Within PBEsol, SrPd5Sn3 (space group Pnma) is found to have a formation energy of -0.66 eV/atom.

Within r2SCAN+rVV10, the (0001) surface of CsK2Sc(PO4)2 (space group P-3m1) is found to have a semilocal electron affinity of 0.67 eV and a semilocal ionisation energy of 5.46 eV.

Within a hybrid's calculation of manganese's light (HSE06 ΔSCF on r2SCAN+U's structure, scaled to measurement), zinc-blende magnesium sulphide is found to have an energy of Mn²⁺'s emission of 2.229 eV.

Within r²SCAN, SrNi2As2 (space group I4/mmm) is found to have a volume of 18.3 Å³/atom.

Within PBEsol, UNbC2 (space group R-3m) is found to have a magnetic moment of 0.00 μB/atom.

YNi4P2 (space group P42/mnm) was studied in RPBE (remark: −0.09 eV on another face), where its adsorption energy of N by RPBE equals 0.31 eV.

Within r2SCANh, Ca7HgIn16O32 (space group P-43m) (no spin) is found to have a computed band gap of 3.12 eV.

The (100) surface of Cu2CdIn2Se5 (space group Cm) was studied in r²SCAN, where its surface energy equals 0.46 J/m2.

Within r2SCAN+rVV10, ZnTiN2 (space group Pna21) is found to have a magnetic moment of 0.00 μB/atom.

When RbYP2O7 (P21/c) is measured, the volume is 15.96 Å³/atom (293 K, diffraction). Within r²SCAN, RbYP2O7 (space group P21/c) is found to have a volume of 16.2 Å³/atom.

Within HSE06, wurtzite-derived Mg2SbN3 is found to have a computed band gap of 2.70 eV.

Hf2TiN2 (space group C2/m) was studied in r²SCAN, where its volume equals 13.0 Å³/atom.

Within r²SCAN, CaLu2Co9 (space group R-3m) is found to have a largest atomic moment of 1.99 μB, a magnetisation of 0.91 T, a size of the spin polarisation at Fermi level of 58 % and a lead of parallel spins over the best other order of 95 meV per magnetic atom.

Within HSEsol, NaCu7In8Te16 (space group I-4) is found to have a volume of 30.2 Å³/atom.

Within r²SCAN, the (111) surface of Ag6ZnGa (space group P4/mmm) is found to have a surface energy of 0.95 J/m2.

Within r2SCAN, against HSE06's band edges, Co on Ge's site in Ge3Si (space group P-4m2) is found to have a defect's donor level, below the conduction-band bottom of 0.88 eV, a defect's acceptor level, above the valence-band top of 0.37 eV and a defect's deepest level, from the nearer band edge of 0.37 eV.